{"formula": "CuO2", "sg": "P42/mnm, no. 136", "xc": "r2SCAN+rVV10", "density of states within about 0.2 eV of the Fermi level [states/eV per atom]": 0.657}
{"formula": "C4H2N2Se4", "sg": "P21/c, no. 14", "case": "at 4.5 GPa", "xc": "r2SCAN+rVV10", "theoretical band gap [eV]": 0.00}
{"formula": "GeSb4Se7", "sg": "P-3m1, no. 164", "case": "+0.5% uniaxial strain along [1-100]", "xc": "hybrid DFT (HSE06)", "theoretical band gap [eV]": 0.36}
{"formula": "CS14", "sg": "R-3m, no. 166", "case": "at 0.5 GPa", "xc": "r2SCAN+D3(BJ)", "mean electron effective mass [m_e]": 0.55}
{"formula": "Ta5Pb", "sg": "Cmmm, no. 65", "xc": "DFT-PBEsol", "lowest optical phonon at the zone centre (negative if imaginary) [cm⁻¹]": 62.37}
{"formula": "La3Cd2Sn4", "sg": "C2/m, no. 12", "xc": "DFT-PBEsol", "density of states within about 0.2 eV of the Fermi level [states/eV per atom]": 0.483, "shear modulus (Hill average) [GPa]": 26.93, "Young's modulus (Hill average) [GPa]": 69.70, "Poisson's ratio (Hill average)": 0.294, "longitudinal speed of sound in a polycrystal [km/s]": 3.527, "transverse speed of sound in a polycrystal [km/s]": 1.904}
{"formula": "C6H8N2O2", "sg": "P21/c", "xc": "r2SCAN+D3(BJ)", "shortest distance from N to its first shell of neighbours [Å]": 1.286, "longest distance from N to its first shell of neighbours [Å]": 1.371}
{"formula": "Rh2AuGe", "sg": "Fm-3m, no. 225", "xc": "DFT-PBEsol", "remark": "without LO-TO splitting", "highest zone-center phonon frequency [cm-1]": 190}
{"formula": "CsBrF6", "sg": "R-3m, no. 166", "xc": "hybrid DFT (HSE06)", "theoretical band gap [eV]": 5.26}
{"formula": "SrAl2SnO6", "sg": "R32, no. 155", "xc": "DFT (r2SCAN)", "formation energy [eV/atom]": -2.73}
{"formula": "Nb9AsO25", "sg": "P4/n, no. 85", "case": "+1.5% uniaxial strain along [110]", "xc": "hybrid DFT (HSE06)", "volume [Å³/atom]": 13.5}
{"formula": "NbSnS3Se", "sg": "Pm, no. 6", "xc": "r2SCAN+rVV10", "formation energy [eV/atom]": -0.80}
{"formula": "Nb2MoPt", "sg": "P4/mmm, no. 123", "xc": "OFR2", "volume [Å³/atom]": 16.5}
{"formula": "CuCd2ScTe4", "sg": "Ama2, no. 40", "xc": "hybrid DFT (HSE06)", "formation energy [eV/atom]": -0.70}
{"formula": "Ti3Cr5", "sg": "Im-3m, no. 229", "xc": "DFT (r2SCAN)", "remark": "doubtful", "formation energy [eV/atom]": 0.10}
{"formula": "U3Si", "sg": "Pm-3m", "xc": "r2SCAN-L", "volume [Å³/atom]": 19.6, "experimental value": "volume 20.52 Å³/atom (diffraction)"}
{"formula": "Ba2LaTaO6", "sg": "R-3, no. 148", "case": "+1.5% uniaxial strain along [1-100]", "xc": "DFT (r2SCAN)", "energy relative to the unstrained cell [meV/atom]": 0.335, "uniaxial stress, positive in tension [GPa]": 1.672}
{"formula": "BaLaTi2O6", "sg": "P4/mmm, no. 123", "case": "at 5 GPa", "xc": "v2-sregTM", "density of states within about 0.2 eV of the Fermi level [states/eV per atom]": 0.265}
{"formula": "C8H10", "sg": "Pbca, no. 61", "case": "-4.5% biaxial strain in the (100) plane", "xc": "PET-OMat-S+D3(BJ) (machine-learned potential)", "remark": "doubtful: it relaxed to a cell whose proportions differ from the given one's by over 8%", "energy relative to the unstrained cell [meV/atom]": 1.273, "mean in-plane stress, positive in tension [GPa]": -0.412}
{"formula": "CuBS2", "sg": "I-42d, no. 122", "case": "+1.6% biaxial strain in the (100) plane, other dimensions held", "xc": "PET-OMAD-S (machine-learned potential)", "energy relative to the unstrained cell [meV/atom]": 5.678, "mean in-plane stress, positive in tension [GPa]": 4.018}
{"formula": "Ag7Al", "sg": "Fmmm, no. 69", "xc": "TPSS", "density of states within about 0.2 eV of the Fermi level [states/eV per atom]": 0.284}
{"formula": "Pd5NiGe4", "sg": "Pm", "case": "+1.5% uniaxial strain along [100]", "xc": "MACE-MPA-0 (machine-learned potential)", "volume [Å³/atom]": 15.9}
{"formula": "Cu7AgIn", "sg": "Imm2, no. 44", "xc": "MACE-MPA-0 (machine-learned potential)", "volume [Å³/atom]": 13.8}
{"formula": "PtAgCu2", "sg": "P2/m, no. 10", "xc": "optB86b-vdW", "density of states within about 0.2 eV of the Fermi level [states/eV per atom]": 0.340, "mean Fermi velocity [10⁵ m/s]": 7.346}
{"formula": "In3AlP2As2", "sg": "Cm, no. 8", "xc": "PBEsol+D3(BJ)", "theoretical smallest direct gap [eV]": 0.549}
{"formula": "Sc3CoGa3Ge2", "sg": "P-62m, no. 189", "case": "-1.5% uniaxial strain along [1-100]", "xc": "DFT (r2SCAN)", "mean transverse strain [%]": 0.356}
{"formula": "SnBr2", "sg": "Pnma", "case": "+1.5% uniaxial strain along [001]", "xc": "rSCAN", "mean electron effective mass [m_e]": 0.62}
{"formula": "SnAsTe3", "sg": "P21/m, no. 11", "xc": "optB88-vdW", "density of states within about 0.2 eV of the Fermi level [states/eV per atom]": 0.510}
{"formula": "Co5Al", "sg": "P-62m, no. 189", "case": "+1% biaxial strain in the (0001) plane", "xc": "DFT (r2SCAN)", "net magnetic moment [μB/atom]": 1.38}
{"formula": "Pb3Zn2CdS3Se3", "sg": "Cm", "xc": "optB88-vdW", "theoretical band gap [eV]": 1.13}
{"formula": "Ta5C3P2", "sg": "R-3m, no. 166", "case": "+3% uniaxial strain along [0001]", "xc": "DFT (r2SCAN)", "density of states within about 0.2 eV of the Fermi level [states/eV per atom]": 0.253, "energy relative to the unstrained cell [meV/atom]": 11.49, "uniaxial stress, positive in tension [GPa]": 9.658}
{"formula": "MnIr3O8", "sg": "R-3m, no. 166", "case": "+1% uniaxial strain along [11-20]", "xc": "PBEsol+DMFT", "largest lasting moment of a d shell in the paramagnet [μB]": 3.130, "largest instantaneous moment of a d shell [μB]": 3.313}